Compound; Symmetry; Case; experiment; Theory; Remark; Result
Na6Cl5Br; Cmmm; -1.5% biaxial strain in the (010) plane, other dimensions held; -; SevenNet-l3i5 (machine-learned potential); -; "ΔE vs. the undeformed cell 2.015 meV/atom; mean biaxial stress (tension positive) -0.949 GPa"
As; -; sheet; -; r2SCAN meta-GGA; doubtful: it relaxed to a cell whose proportions differ from the given one's by over 8%; ionisation energy 5.0 eV
trigonal NbPt₂S₂Te₄; P3m1; -; -; PBE+D3(BJ); -; "unit cell dimension a 3.795 Å; c 16.25 Å; volumetric mass density 8.667 g/cm^3; mean nearest-neighbour distance 2.607 Å; shortest center-to-vertex distance in the S coordination polyhedron 2.485 Å; longest S–neighbour distance in the first coordination sphere 2.534 Å"
LuSi2NbO8; I-4m2; -; -; GGA-PBEsol; -; CBM effective mass 1.97 m_0
rhombohedral CdMnTe₂; R3m; -; -; DFT-LDA; not the ground state; "largest on-site spin moment 4.707 μB; relative total energy (Pmn21 phase taken as zero) -0.97 meV/atom"
rhombohedral ordered Sn₀.₃₇₅Ge₀.₀₆₂₅Si₀.₅₆₂₅; R3m; ε_[11-20] = -0.5%, uniaxial; -; GGA-PBEsol; -; average volume per atom 26 Å³ per atom
rhombohedral KNbO₃; R3m; -; -; GGA-PBE; doubtful: it includes the strain energy of another functional's geometry; relative total energy (Amm2 phase taken as zero) -0.33 meV/atom
monoclinic SnSi₂O₆; C2; +2.4% biaxial strain parallel to (010); -; GGA-PBE; -; average volume per atom 15 Å³ per atom
monoclinic TiWAl₆; C2/m; -; -; PET-MAD-S 1.6 (machine-learned potential); -; formation energy -0.3 eV atom⁻¹
rhombohedral PbGeSSe; R3m; -; -; MACE-MPA-0 (machine-learned potential); -; formation energy -0.4 eV atom⁻¹
trigonal BeGeP₂; P3m1; lattice fixed to that of BeGeAs₂; -; HSE06 hybrid DFT; -; theoretical minimum direct energy gap 0.556 eV
SnP3; R-3m; +1.5% uniaxial strain along [0001]; unstrained SnP3 (R-3m): a = 7.378, c = 10.512 Å (diffraction), density 4.1 g/cm³ (273 K); GGA-PBE; -; "unit cell dimension a 7.437 Å; c 10.93 Å; volumetric mass density 4.026 g/cm^3; mean nearest-neighbour distance 2.352 Å; shortest center-to-vertex distance in the Sn coordination polyhedron 2.708 Å; longest Sn–neighbour distance in the first coordination sphere 2.992 Å"
orthorhombic Ba₂CaHf₃O₉; Cmmm; -; -; MACE-MPA-0 (machine-learned potential); -; formation energy -3.5 eV atom⁻¹
hexagonal CoSb₆Te₂; P-62m; -; -; GGA-PBEsol; -; average volume per atom 26 Å³ per atom
orthorhombic TiMoN₂F₄; Amm2; -; -; r2SCANh; -; theoretical E_gap 2.6 eV
hexagonal SbB₃N₄; P-6m2; -; -; rev-vdW-DF2; -; "volumetric mass density 3.856 g/cm^3; mean nearest-neighbour distance 1.737 Å; unit cell dimension a 3.007 Å; c 11.56 Å; average distance from the Sb site to its 3 nearest neighbors 1.736 Å"